Computed values

DFT-PBEsol run on HfO8Ti2Zr (C222) (remark: doubtful: it includes the strain energy of another functional's geometry) finished: E_mix (ref. ZrTiO4 and HfTiO4, both I-4m2) = 0.383 meV atom⁻¹
WC run on Al2Pt, film with its surfaces parallel to the (110) planes, approximately 8 Å thick finished: theoretical band gap Eg = 0.00 eV
DFT-PBEsol run on PtRhRu2 (Pmm2), gold substituting for ruthenium (next to 2 Pt, 4 Rh and 6 Ru), with 12.5% gold finished: a-axis lattice constant = 2.727 Å, lattice constant b = 4.378 Å, lattice parameter c = 4.701 Å, average distance from the dopant site to its 12 nearest neighbors = 2.758 Å, relative variation of the volume per atom = 1.728 %
DFT-PBEsol run on KSnAs (P63mc) finished: theoretical band gap Eg = 0.41 eV; vs lab value: band gap = 0.65 eV (powder, diffuse reflectance)
DFT-r2SCAN run on MgZn2O3, (010) film, about 15 Å thick ({110} on the underlying cubic axes), with Cu for the outermost Zn finished: work function = 5.64 eV
MACE-MPA-0 (machine-learned potential) run on Al2GaSb3 (Imm2), (010)-oriented surface, d_slab = 13.1 Å finished: surface energy per unit area = 0.53 J/m2
DFT-PBE run on AlAsBSb (R3m) finished: V/N = 21.6 Å^3/atom
DFT-PBEsol run on CdHgSSe (R3m), (11-20) surface, 6.4 Å film finished: ⟨dNN⟩ = 2.517 Å, slab thickness between the outermost nuclei = 4.668 Å, minimum interatomic distance = 2.468 Å
DFT-PBEsol run on Ge6PbSi5 (P3m1) finished: average DOS within approximately ±0.4 eV of the Fermi level = 0.119 states/eV per atom
DFT-r2SCAN run on LaNaTe2 (R-3m), (10-10)-oriented surface, d_slab = 4.0 Å finished: surface energy per unit area = 0.54 J/m2
PET-MAD-S 1.6 (machine-learned potential) run on orthorhombic F2Pb, (010)-oriented surface, d_slab = 3.9 Å finished: surface energy per unit area = 0.27 J/m2
DFT-PBE run on open-framework Si (Si24) finished: theoretical band gap Eg = 0.51 eV; vs lab value: band gap = 1.3 eV (Si24, orthorhombic, direct, approximate value)
PBE+rVV10L run on Al4Te2SeS, As substituting for S in a sheet, 1 in 4 finished: total spin magnetic moment of the cell = 0.986 μ_B, largest local magnetic moment (spin contribution) = 0.200 μ_B
DFT (LDA) run on orthorhombic GeS (Pnma), isolated sheet, 1L finished: IP = 4.73 eV; vs lab value: GeS (orthorhombic layered, Pnma): ionisation energy = 5.74 eV (XPS)
DFT-PBE run on AlN3Sc2 (Immm), tin substituting for scandium, 1-in-10 replacement finished: substitutional energy = 5.21 eV
r²SCAN+D3(BJ)-ATM run on CuO2Sn (P4mm) (remark: doubtful: it relaxed to a cell whose proportions differ from the given one's by over 8%) finished: V/N = 16.2 Å^3/atom